Simulation summary

According to r²SCAN, K3La3S3Te2Se (Cm) has a crystallographic density Dx of 4.057 g/cm³, a nearest-neighbor distance averaged over all atoms of 3.073 angstrom, a unit-cell parameter a of 7.703 angstrom, a length of lattice vector b of 13.34 angstrom, a c-axis lattice parameter of 8.101 angstrom and a conventional unit-cell parameter β of 108.5 deg.

At the SevenNet-l3i5 (machine-learned potential) level, silver mercury indium selenide (AgHg₂InSe₄) (I4̄2m) shows a volume per atom of 30.0 A^3/atom.

At the LDA level, FeCaOS (Cmc2₁) (at the lattice parameters of CaCoOS) shows a net magnetic moment μ of 0.00 μB per atom.

At the HSE06 level, CaMgZn2Al (I-4m2) shows a formation energy from the elements of -0.20 eV per atom.

According to HSE06, Nb2InC (R3m) has a calculated Eg of 0.00 eV. Experimentally, Nb2InC (P63/mmc) has a band gap of 0 eV (a metal, no gap).

At the r²SCAN level, Cd₇S₄Te₃ (R3m) (remark: without LO-TO splitting) shows a highest optical phonon frequency at Γ of 286 cm-1.

According to PBEsol, CdIn2S4 (I-4) has a B0 of 30 GPa. Measurements on CdIn2S4 (Fd-3m) find a bulk modulus of 78 GPa (powder, high-pressure X-ray diffraction).

At the HSE06 level, Ca2Au4ZnGaIn2 (C222) shows a calculated Eg of 0.00 eV.

At the r²SCAN level, MgPt₂ intermetallic (P6̄2m) shows a volume per atom of 15.4 A^3/atom.

According to r²SCAN, lutetium indium gallium nitride (Lu₂In₂GaN₅) (R3̄m) has a directional harmonic mean hole mass ⟨1/mh*⟩⁻¹ of 0.680 m₀.

At the r²SCAN level, Ba2CaPbSe4 (P2/m) shows a calculated Eg of 2.34 eV.

At the PBEsol level, hafnium titanium oxide (Hf₂Ti₂O) (P4/mmm) shows a formation energy from the elements of -1.11 eV per atom.